Calculated properties

Mg2CdZnS4 (R3m) by GGA-PBEsol => volume per atom 22.2 Å^3/atom
AlO6Pb2Ta (#225), (001)-plane biaxial strain: -2% by WC => volume per atom 11.8 Å^3/atom
ClCsF6 (#166) by revTPSS => volume per atom 18.4 Å^3/atom
GaLa4Mg3 (#166), 1 GPa by GGA-PBEsol => volume per atom 27.8 Å^3/atom
KSmSe2 (R-3m) by r²SCAN => volume per atom 30.8 Å^3/atom
Al2Ga3InP6 (#156) by GGA-PBEsol => volume per atom 21.1 Å^3/atom
AlLaPd2 (#166) by HSE => volume per atom 20.9 Å^3/atom
As6GaIn6Sb (#160) by GGA-PBEsol => volume per atom 28.2 Å^3/atom
NaS (#71) by r²SCAN => volume per atom 23.1 Å^3/atom [measured: NaS (R-3m): volume 26.23 Å³/atom (diffraction)]
Cu3AsTe4 (I-42m) by HSE12s => volume per atom 26.9 Å^3/atom
BiO8SbV2 (#3), (100)-plane biaxial strain: +3% by BEEF-vdW => volume per atom 19.0 Å^3/atom
Pb2Y (#63), (100)-plane biaxial strain: +1.5% by r²SCAN+SOC => volume per atom 28.9 Å^3/atom [measured: unstrained Pb2Y (Cmcm): volume 27.77 Å³/atom (diffraction)]
CoHf2 (#140) by r²SCAN (remark: doubtful) => volume per atom 17.8 Å^3/atom
SrAgRhH6 (F-43m) by r²SCAN => volume per atom 10.6 Å^3/atom
GaMoNbSc (#35) by PET-OMAD-S (machine-learned potential) => volume per atom 17.1 Å^3/atom
MgSe2Te2Zn3 (#5) by r²SCAN => volume per atom 26.6 Å^3/atom